Simulation summary

compound	symmetry	system	method	remark	formation energy [eV/atom]	measured
FeRh4AuGa2	P4/mmm	-	HSE06	doubtful: it includes the strain energy of another functional's geometry	-0.55	-
Ta2Sn2S7Se	P3m1	-	HSE06	doubtful: it includes the strain energy of another functional's geometry	-0.69	-
Nb4Ga2BC	P312	-	LDA	doubtful: it includes the strain energy of another functional's geometry	-0.57	-
RhIn2	Fm-3m	-	PET-MAD-S 1.6 (machine-learned potential)	-	-0.41	-
Cs2AgCl	Cmcm	-	PBEsol	-	-0.94	-
Pt4Pd4Ga	I4/mmm	-	MACE-MPA-0 (machine-learned potential)	-	-0.24	-
CsRbAgSb	P21/m	-	rSCAN	doubtful: it includes the strain energy of another functional's geometry	-0.46	-
Y2TaNbSi2	P-4m2	-	SCAN	-	-0.66	-
In7P4As3	R3m	R3m order with 43% unlike pairs	MS0	-	-0.25	-
TiTaGaC	P-3m1	-	r2SCAN	-	-0.75	-
Mg2TiSiN4	Pmn21	-	SevenNet-l3i5 (machine-learned potential)	-	-1.23	-
Sb10Te3	R-3m	-	rev-vdW-DF2	-	-0.05	-
CaAg2Sn2	I4/mmm	-	HSE06	doubtful: it includes the strain energy of another functional's geometry	-0.28	-
PbSn2ZnS4	P4mm	-	PET-MAD-S 1.6 (machine-learned potential)	-	-0.49	-
BaSr2Bi2O6	I4/mmm	-	HSE06	-	-1.94	-
LiAg2Cl3	Cmmm	-	MACE-MPA-0+D3(BJ) (machine-learned potential)	-	-1.02	-
Hf2SSe3	Fmm2	-	rVV10	-	-0.95	-
Hf2N2Se	Immm	-	HSE06	-	-1.84	-
Ti2Co3Mg2	R3m	-	r2SCAN	-	0.17	-
Ga3SbN2As2	Pm	-	MACE-MPA-0 (machine-learned potential)	-	-0.07	-
tantalum disulphide	P21/c	-	PBEsol	-	-0.96	TaS2 (phase not stated): formation enthalpy = -84.6 kcal/mol (298 K)
Sc2InTe	R3m	-	PET-OMAD-S (machine-learned potential)	-	-0.68	-
Sr2SnF8	C2/m	-	PBEsol	-	-3.31	-
PbRuO3	P21/m	-	LDA	-	-1.34	-
Co2FeSi	Pm-3m	-	BEEF-vdW	-	-0.30	Co2FeSi (Fm-3m): formation enthalpy = -154 kJ/mol, or -0.398 eV/atom (powder, 298 K, high-temperature direct synthesis calorimetry)
Cu2SnSiP4	I-4	-	MS0	doubtful: it includes the strain energy of another functional's geometry	-0.02	-
Co8Ga	I4/mmm	-	PBEsol	-	-0.06	-
ZnIn4P4S	R3m	-	r2SCAN	-	-0.46	-
AlIn5P4Sb2	Cm	-	PBEsol	-	-0.16	-
CuCd2InSe4	I-42m	-	PBEsol	-	-0.48	-
In4Se5S3	Cm	Cm order with 52% unlike pairs	MACE-MPA-0+D3(BJ) (machine-learned potential)	-	-0.44	-
MgVO3	Cmcm	-	PBEsol	-	-2.61	-